Q: What does MACE-MPA-0 (machine-learned potential) give for HgCdTe2 (space group P-4m2)?
A: The Hill shear modulus is 13.11 GPa, the aggregate Young's modulus Y (VRH) is 34.98 GPa, the stiffness matrix element C11 is 57.33 GPa, the stiffness matrix element C12 is 18.17 GPa, the stiffness matrix element C13 is 29.98 GPa and the stiffness matrix element C33 is 44.70 GPa.

Q: What does HSE give for Mg3LaZr2 (space group P4/mmm)?
A: The computed bandgap is 0.0 eV.

Task: estimate the PBEsol+DMFT result for Co3CuNi4 (space group P4/mmm, No. 123) (on the lattice of Co3CuAl4).
Answer: computed bandgap 0.0 eV

Task: estimate the GGA-PBEsol result for Fe6SiGe (space group P4/mmm) (spins ferromagnetic).
Answer: cell volume per atom 11 Å^3/atom

Q: What does HSE give for hexagonal diamond Si (space group P6_3/mmc, No. 194)?
A: The computed bandgap is 1.0 eV.
As measured, it has a band gap of 1.2 eV (4-layer polytype, optical transmission).

Q: What does SCAN0 give for Hg2Cd4S3Se3 (space group P3m1, No. 156) (at 2 GPa)?
A: The computed bandgap is 1.8 eV.

Task: estimate the PET-MAD-S 1.6 (machine-learned potential) result for Al4GaP3As2 (space group Cm).
Answer: θD^el 438.7 K

Task: estimate the DD-RSH-CAM result for NaGaCl3Br (space group Cc, No. 9).
Answer: computed bandgap 7.2 eV

Q: What does SevenNet-0 (machine-learned potential) give for MnCo4Pd (space group P2/m, No. 10)?
A: The Hill shear modulus is 48.60 GPa, the aggregate Young's modulus Y (VRH) is 130.5 GPa, the Poisson's ratio νH in the Hill approximation is 0.343, the isotropic aggregate VP is 4.657 km/s, the polycrystalline transverse sound velocity is 2.278 km/s and the θD^el is 335.2 K.

Task: estimate the SCAN result for Pb2GeO4 (space group Pnma, No. 62) (remark: doubtful).
Answer: conduction-band effective mass 0.77 m0

Task: estimate the r²SCAN result for ReCoIn (space group I4mm, No. 107).
Answer: lowest optical phonon frequency at Γ (imaginary shown as negative) 100.7 cm^-1

Task: estimate the N12 result for CsTlRuBr6 (space group P4/nmm).
Answer: electronic density of states near the Fermi level (within about 0.4 eV) 0.487 states/eV per atom, spin polarization near the Fermi level -76.65 % and maximum spin magnetic moment on a single atom 1.341 μ_B